Computed values

Mo3Ni [Pm-3n] | HISS | volume 14.0 A^3/atom
orthorhombic BaAg2P4 [Fddd] | r2SCAN meta-GGA | volume 23.1 A^3/atom
wurtzite-stannite MgCu2SiS4 | SCAN+rVV10 | volume 18.3 A^3/atom; vs experimental value: volume 18.83 Å³/atom (293 K, diffraction)
trigonal ordered PtSe1.5Te0.5 [P3m1], -1% uniaxial strain along [1-100] | optB88-vdW | volume 23.1 A^3/atom
tetragonal GdSnAl3 [I4mm] | DFT (PBEsol) | volume 21.5 A^3/atom
zinc-blende InN, -0.8% biaxial strain in the (001) plane | PET-OMat-S+D3(BJ) (machine-learned potential) | volume 15.7 A^3/atom; vs experimental value: unstrained InN (P63mc): volume 15.39 Å³/atom (diffraction)
LaYO2Se [I4mm] | SevenNet-l3i5 (machine-learned potential) | volume 19.5 A^3/atom
alpha-Ti [P6_3/mmc], +1% uniaxial strain along [11-20] | MEAM (force field) | volume 17.7 A^3/atom; vs experimental value: unstrained Ti (P63/mmc): volume 17.66 Å³/atom (diffraction)
tetragonal Ti4N5 [I4/m] | DFT-LDA | volume 9.7 A^3/atom
trigonal Hf2TiSe3Te3 [P3m1], at 2 GPa | r²SCAN+D3(BJ) | volume 25.4 A^3/atom
cubic Sc2ZnAl [Fm-3m] | PET-OMat-S (machine-learned potential) | volume 19.2 A^3/atom
triclinic MgAgGaSe2S [P1] | optPBE-vdW | volume 25.2 A^3/atom